## Ni2Cu2Al3 (space group I4mm), +2.4% biaxial strain in the (001) plane, other dimensions held
DFT-PBEsol results
near-Fermi-level density of states (DOS, window half-width ≈ 0.2 eV): 0.351 states/eV per atom
E_strain: 13.15 meV per atom
mean in-plane stress σ∥ (positive = tensile): 6.999 GPa

## In2GeSTe2 (space group P3m1)
optPBE-vdW results
volume: 29 Å^3/atom

## lithium chromium telluride LiCrTe2 (space group P-3m1, #164), parallel (FM) spin order
mTASK results
largest atomic spin magnetic moment: 3.667 μB
experiment: LiCrTe2 (P-3m1): ordered moment = 2.36 μB (for Cr, 4 K, neutron powder diffraction)

## cubic CsHgCl3 (space group Pm-3m, #221)
DFT-r2SCAN results
volume: 30 Å^3/atom
experiment: volume = 32.20 Å³/atom (diffraction)

## sodium gold sulfide Na3AuS2 (space group R32, #155)
SG4 results
electron effective mass: 0.55 m_e

## Sc3InGa2Al4Sb10 (space group C2, #5)
DFT-HSE06 results
Sb-site bond length averaged over the 4 nearest neighbours: 2.744 Å

## silver aluminum selenide AgAl2Se4 (space group P-42m, #111), constrained to the AgAl2Te4 lattice
DFT-HSE06 results
C33: 17.29 GPa
C44: 11.64 GPa
polycrystalline Poisson's ratio ν (Hill average): 0.200
longitudinal sound speed in the polycrystalline material: 2.545 km s⁻¹
isotropic aggregate VS: 1.559 km s⁻¹
elastic-constant Debye temperature TD: 161.4 K

## barium cobalt germanide BaCo2Ge (space group P63/mmc, #194)
DFT (LDA) results
remark: doubtful: it includes the strain energy of another functional's geometry
formation energy per atom: -0.2 eV/atom